Calculated properties

[MACE-MPA-0 (machine-learned potential)] TiSi in Cmmm, +2% uniaxial strain along [010], other dimensions held (remark: without LO-TO splitting): top zone-centre optical mode = 367 cm⁻¹
[SevenNet-l3i5 (machine-learned potential)] rhombohedral KBiO2 in R-3m (remark: without LO-TO splitting): top zone-centre optical mode = 397 cm⁻¹
[SevenNet-0 (machine-learned potential)] Hf2TiNbO8 in P1: volume = 11 Å^3/atom
[PBE+U] tetragonal Cs2RbNi2F7 in I4/mmm: largest atomic spin magnetic moment = 1.830 Bohr magnetons
[rigid-ion Morse (force field)] SrZrO3 in Cmcm, -1.5% biaxial strain in the (001) plane: volume = 14 Å^3/atom [experiment: unstrained SrZrO3 (Pnma): volume 13.79 Å³/atom (diffraction)]
[MACE-MPA-0 (machine-learned potential)] NbSe2, free-standing 2D crystal, +1.5% in-plane biaxial strain: frequency of the lowest Γ-point optical mode (negative values denote imaginary frequencies) = 108.8 cm⁻¹
[PBE] cubic InCd3 in Pm-3m: volume = 24 Å^3/atom
[LDA] orthorhombic Pb2SnS2Se in Imm2, uniaxial ε_[100] = +2%, ε_⊥ = 0: E(ε) − E(0) = 3.217 meV atom⁻¹, applied uniaxial stress (σ > 0 for tension) = 2.045 GPa
[PBEsol] trigonal Zr2HfN3 in P-3m1: electronic density of states near the Fermi level (within about 0.2 eV) = 0.301 states/eV per atom, G_H = 164.6 GPa, VRH Young's modulus = 411.3 GPa, c11 = 481.4 GPa, c12 = 150.2 GPa, c13 = 189.7 GPa
[MACE-MPA-0 (machine-learned potential)] monoclinic Ga6AsSb5 in Cm: bulk modulus B_0 = 49 GPa
[GFN1-xTB (tight binding)] trigonal Ge3C in P-3m1: volume = 19 Å^3/atom
[MACE-MPA-0 (machine-learned potential)] trigonal HfTiN2 in P3m1: bulk modulus B_0 = 263 GPa